Nb₃SiN [Cmcm, no. 63] | r2SCAN meta-GGA | bulk modulus 240 GPa
Fe₅Al [C2/m, no. 12], chlorine interstitial | r2SCAN meta-GGA | binding energy of one added Cl atom -3.73 eV | volume that one added Cl atom takes up 21.8 Å³ | change of the cell's net moment with one Cl atom added 1.01 μB
PrIr2Zn4 [I4/mmm] | r2SCAN meta-GGA | formation energy -0.38 eV/atom
Ti₄Mo₂Si₅(001) slab [Ibam, no. 72] | r2SCAN meta-GGA | work function 3.64 eV
Ag₄CdGe₂S₇ [Cc, no. 9] | HSE06 hybrid DFT | volume 23.0 Å³/atom; vs lab value: volume 22.37 Å³/atom (diffraction)
Zn₃TeS₂ [Cc, no. 9], iodine replacing tellurium | a hydrogen-like model (on r2SCAN's band mass) (remark: a hydrogen-like estimate) | defect's donor level, below the conduction-band bottom 0.03 eV | defect's deepest level, from the nearer band edge 0.03 eV
Ta₂NbB₂ [P4/mbm, no. 127] | r2SCAN meta-GGA | density 12.59 g/cm³ | energy above competing phases 7 meV/atom | cohesive energy 7.63 eV/atom | states at Fermi level 0.24 per eV per atom
BaMg₂O₃ [Cmc2₁, no. 36] | r2SCAN meta-GGA | hole self-trapping energy 0.547 eV | depth of the self-trapped hole's level 1.48 eV
Ba₂YInSe₅(021) slab [Cmc2₁, no. 36] | r2SCAN+rVV10 (remark: perhaps lowered by a distortion) | surface energy 0.65 J/m2
YSc₃O₆ [P2₁/m, no. 11], manganese replacing scandium | the study of a defect (r2SCAN, against HSE06's band edges) | defect's formation energy in mid-gap, under the growth that favours it 0.21 eV
Li2Al2SiO6 [Cc] | HSE06 hybrid DFT | net magnetic moment 0.00 μB/atom
CuHgInTe3 [I-42d] | the study of doping limits (r2SCAN, against HSE06's band edges) | p-type doping limit above the valence-band top 0.03 eV | n-type doping limit below the conduction-band bottom 0.02 eV
BaTe2O6 [Cmcm] | the study of doping limits (r2SCAN, against HSE06's band edges) | n-type doping limit below the conduction-band bottom 0.71 eV | p-type doping limit above the valence-band top 1.01 eV
Ca₂HoTaO₆(001) slab [P2₁/c, no. 14], on: cation | r2SCAN meta-GGA | adsorption energy of CO on a metal or metalloid ion -0.44 eV
MnVO₃-I | r2SCAN+U | net magnetic moment 0.00 μB/atom
PtZnGa [P4₂/mmc, no. 131] | r2SCAN meta-GGA | volume 17.2 Å³/atom
double perovskite Ba₂CaOsO₆, double counting: following, kelvin: 600 | r2SCAN+DMFT at 600 K, paramagnetic | paramagnet's gap by DMFT 0.0 eV
Ca₆Ge₂O [P2₁/c, no. 14], hydrogen interstitial | r2SCAN, against HSE06's band edges | defect's donor level, below the conduction-band bottom 0.07 eV | defect's deepest level, from the nearer band edge 0.07 eV | defect's acceptor level, above the valence-band top 0.77 eV | formation energy of interstitial H⁺ at the valence-band top -0.69 eV
MnFe₄SiB₂ [I4/mcm, no. 140] | r2SCAN meta-GGA | density 6.90 g/cm³ | energy above competing phases 30 meV/atom | cohesive energy 5.14 eV/atom | states at Fermi level 0.49 per eV per atom
calcite-type scandium orthoborate | HSE06 hybrid DFT | formation energy -3.18 eV/atom
PtAs [P-3m1, no. 164], carbon interstitial | DFT (PBEsol) | binding energy of one added C atom -3.01 eV | volume that one added C atom takes up 7.5 Å³ | change of the cell's net moment with one C atom added 0.00 μB
BaCu2Ga [R-3m] | r2SCAN+rVV10 | shear modulus 24 GPa | Young's modulus 63 GPa
HfZrOs₂(331) slab [Fm-3m, no. 225] | r2SCAN meta-GGA | surface energy 2.89 J/m2
V₂Cr₂C₃(31-1) slab [C2/m, no. 12] | r2SCAN meta-GGA | work function 4.38 eV